Crystal  Symmetry  Case  Method  Remark  Highest spin moment of any atom [Bohr magnetons]  measured
rhombohedral BiFeO3  R3c  -  vdW-DF2  -  3.782  ordered moment 3.75 μB (R3c, for Fe)
ScB7N8  No. 8  neutral V_N (site 4 of 8), supercell size: 48 atoms  DFT-PBE  -  0.463  -
VHfO4  No. 119  -  DFT-PBE  -  1.180  -
LaYNb2O8  C2  Re substituting for Nb (site 2 of 2), 1 in 4  DFT-PBEsol  doubtful  0.744  -
alpha-GdB3O6  -  -  LAK  -  6.706  -
alpha-quartz GeO2  -  neutral V_Ge, supercell size: 27 atoms  DFT-PBEsol  doubtful  0.618  -
NbN  -  (10-10)-oriented slab, approx. thickness 10 Å, Mo instead of the outermost Nb  DFT-PBEsol  doubtful  0.872  -
MnP2O6  No. 162  -  DFT-PBEsol  -  4.534  -
AuPdPtNi  No. 8  -  revPBE  -  0.804  -
Ru2CaBa3O9  No. 194  -  DFT-r2SCAN  -  1.317  -
BSbO4  No. 141  Mo_Sb, 25% Mo-doped  DFT-r2SCAN  doubtful  0.595  -
Sr2FeO3Cl  P4/nmm  -  HSEsol  not the ground state  3.868  ordered moment 3.93 μB (for Fe, at 4 K, by neutron diffraction, on a powder)
NbTiO4 (100) surface  No. 119  slab thickness = 5.9 Å  HSEsol  -  0.216  -
Ga2NiSe4 (101) surface  No. 121  slab thickness = 9.8 Å  DFT-PBE  -  1.129  -
MnZnTe2  R3m  -  DFT-PBE  not the ground state  4.476  -
ordered Ge1.5Si1.5N4  No. 174  Bi_Ge, 1 out of 6  r2SCAN+rVV10  -  0.217  -